compound & symmetry & system & method & remark & volume [Å³ per atom] & experiment \\
\hline
copper(II) oxide & Cmce, No. 64 & - & rev-vdW-DF2 & - & 10.3 & CuO (C2/c): volume 9.85 Å³/atom (diffraction) \\
V$_7$Cu & Im$\bar{3}$m, No. 229 & - & PBEsol & - & 12.7 & - \\
AsSb & C2/m, No. 12 & - & r2SCAN & - & 27.1 & AsSb (R-3m): volume 25.35 Å³/atom (diffraction) \\
Na2TlInCl4 & Imma & - & HSE06 & - & 28.1 & - \\
KInP$_2$S$_7$ & C2, No. 5 & - & LDA & - & 23.2 & volume 24.74 Å³/atom (diffraction) \\
NaCl-type neptunium monophosphide & - & - & AM05 & - & 20.7 & - \\
anti-rutile dititanium nitride & - & (110) in-plane biaxial strain of -1.2% & SevenNet-l3i5 (machine-learned potential) & - & 12.3 & unstrained Ti2N (P42/mnm): volume 12.37 Å³/atom (diffraction) \\
Al$_2$TaC$_2$ & Immm, No. 71 & - & PBEsol & - & 11.8 & - \\
Mo$_3$S$_4$ & R$\bar{3}$, No. 148 & -1.5% [1$\bar{1}$00] uniaxial strain & non-SCC DFTB+LJ (tight binding) & - & 21.5 & unstrained Mo3S4 (R-3): volume 18.99 Å³/atom (diffraction) \\
Sb3AsN12 & R3m & - & r2SCAN+rVV10 & - & 15.8 & - \\
Nb$_4$Fe$_5$Ge & P4/mmm, No. 123 & - & MACE-MPA-0 (machine-learned potential) & - & 14.0 & - \\
wurtz-stannite AgCd$_2$GaS$_4$ & - & (001) in-plane biaxial strain of -4.5% & PBEsol & - & 21.7 & unstrained AgCd2GaS4 (Pmn21): volume 23.30 Å³/atom (293 K, diffraction) \\
Ti$_2$Co$_3$Cu & R$\bar{3}$m, No. 166 & - & r2SCAN & doubtful & 12.8 & - \\
LaSiNbO$_6$ & P$\bar{3}$1c, No. 163 & - & TM & - & 12.6 & - \\
Li2HgSnSSe3 & Cm & - & r2SCAN & - & 25.3 & - \\
BaCdTiSe4 & P21/m & +1% biaxial strain in the (100) plane & MACE-MPA-0 (machine-learned potential) & doubtful: it relaxed to a cell whose proportions differ from the given one's by over 8% & 32.9 & - \\